Computed values

TaNbN in P31m, C substituting for N (site 2 of 2), 1 in 9 by DFT-PBEsol -> ΔE_sub 1.39 eV
GeS2 in P42/nmc by PBE+D3(BJ) -> a-axis length 3.488 Å, c-axis lattice parameter 10.79 Å, ρ_calc 3.461 g/cm³, mean distance to the closest neighbouring atom 2.253 Å, average layer spacing d_avg 5.393 Å [lab value: a = 3.469, c = 10.975 Å (powder, Rietveld refinement); GeS2 (phase not stated): density = 2.9 g/cm³]